Computed values

Calculations on dolomite CaMgC<sub>2</sub>O<sub>6</sub> with PBEsol yield a static k value of 8. As measured, it has a static permittivity of 6.8 (dolomite).
With OFR2, we obtain for rutile VO<sub>2</sub> a DOS within ~0.2 eV of E<sub>F</sub> of 0.475 states/eV per atom, a spin polarisation of the electronic states near the Fermi level of 99.91 % and a maximum site-projected spin moment of 1.071 μ_B.
With r²SCAN+rVV10, we obtain for C4H16Cl6N2Pt (Immm) (-0.8% uniaxial strain along [100]) (remark: doubtful) an average electron effective mass of 1.57 m₀.
Calculations on ScAgHfS<sub>4</sub> (Imma, orthorhombic) (ε = -3% along [010], all other strain components zero) with PET-OMAD-S (machine-learned potential) yield an elastic strain energy of 6.514 meV atom⁻¹ and a uniaxial stress (+ tensile, − compressive) of -3.369 GPa.
Calculations on Ag2CdGeSeTe3 (P1) with PET-OMat-S (machine-learned potential) (remark: doubtful: a label or description may not fit the structure that was computed) yield an energy measured from that of the Cm ordering with an unlike-pair fraction of 50% of 0.069 meV atom⁻¹.
With PBEsol+DMFT, we obtain for TiVSn2S8 (P2/m) (-1% biaxial strain in the (001) plane) a highest long-lived on-site d-electron moment in the paramagnetic (PM) phase of 0.893 μ_B, a largest instantaneous d-shell magnetic moment of 1.872 μ_B and a QP mass enhancement of 1.732.
With r2SCAN, we obtain for La2Mo2C3 (C2/m) a V/N of 17 Å^3/atom.
With r2SCAN, we obtain for Sc2ZrNiCu2Al3 (Amm2) (+0.75% biaxial strain in the (100) plane) a lattice parameter along the a axis of 3.510 Å, a length of lattice vector b of 12.07 Å, a unit cell dimension c of 6.911 Å, a volumetric mass density of 5.079 g/cc, an average nearest-neighbor distance of 2.591 Å and a min. Sc–1NN distance of 2.734 Å.
With rVV10, we obtain for Sb<sub>2</sub>PTe<sub>3</sub> (Cm, monoclinic) (+0.5% axial strain in the [001] direction) (remark: doubtful: the cells may differ in a second way, such as a distortion that only some of them made, so their differences needn't come from the stated change) a V/N of 32 Å^3/atom.
With LAK, we obtain for HfTiP (P-62m, hexagonal) a R at 589 nm of 61.38 %, a n(589 nm) of 2.991, a k (589 nm) of 3.880, a n(193 nm) of 2.319 and a k (193 nm) of 1.914.
Calculations on HgCN2 (P21/c) with DD-r²SCANH yield a calculated band gap of 3.6 eV.
With BLYP, we obtain for Ba<sub>2</sub>Ag<sub>2</sub>ZrSe<sub>4</sub>S (Cm, monoclinic) (remark: doubtful: the gap is so narrow that the bands may be inverted) an average electron effective mass of 0.49 m₀.
Calculations on Nb<sub>4</sub>Mo<sub>2</sub>Co<sub>7</sub> (R3m, rhombohedral) (biaxially strained by +1.2% in the (0001) plane) with MACE-MPA-0 (machine-learned potential) yield an elastic strain energy of 3.987 meV atom⁻¹ and an average in-plane normal stress (+ tensile, − compressive) of 3.863 GPa.
With HSE06, we obtain for YbPt<sub>5</sub> (Cm, monoclinic) (biaxially strained by -2% in the (001) plane) a DOS within ~0.2 eV of E<sub>F</sub> of 0.799 states/eV per atom.
With OFR2, we obtain for SrPt2Zn3 (P6/mmm) a DOS within ~0.2 eV of E<sub>F</sub> of 0.405 states/eV per atom.
With vdW-DF-C09, we obtain for SrLi<sub>6</sub>Zn<sub>4</sub> (P-6m2, hexagonal) (lattice parameters set to SrMg<sub>6</sub>Zn<sub>4</sub> values) a DOS within ~0.4 eV of E<sub>F</sub> of 0.496 states/eV per atom.
With vdW-DF-cx, we obtain for YFe<sub>2</sub>Ge<sub>2</sub> (I4/mmm, tetragonal) (remark: doubtful: it relaxed to a cell whose proportions differ from the given one's by over 8%) a net magnetic moment μ of 0.2 μB/atom.
Calculations on Pt7In (Fm-3m) with HISS yield a calculated band gap of 0.0 eV.
With AK13, we obtain for Sr<sub>2</sub>Mg<sub>2</sub>SiGe (Pmc2<sub>1</sub>, orthorhombic) an average electron effective mass of 0.34 m₀.
Calculations on Al<sub>3</sub>Sb<sub>2</sub>As (Cmcm, orthorhombic) (+2.4% axial strain in the [001] direction) with SCAN yield a DOS within ~0.4 eV of E<sub>F</sub> of 0.341 states/eV per atom.
With r2SCAN, we obtain for GaAlBAs<sub>3</sub> (Cm, monoclinic) a calculated smallest direct gap of 1.294 eV.
Calculations on CsRbHgTe (P4/nmm, tetragonal) with HSE06 yield a volumetric mass density of 5.168 g/cc and an average nearest-neighbor distance of 3.788 Å.
Calculations on S (Pnnm) (+3% biaxial strain in the (001) plane, other dimensions held) with r²SCAN+D3(BJ) yield a calculated smallest direct gap of 2.653 eV.
Calculations on B1 AmP with PBEsol yield a lattice parameter along the a axis of 5.632 Å, a volumetric mass density of 10.19 g/cc and an average nearest-neighbor distance of 2.816 Å. Measurements on it find a = 5.711 Å.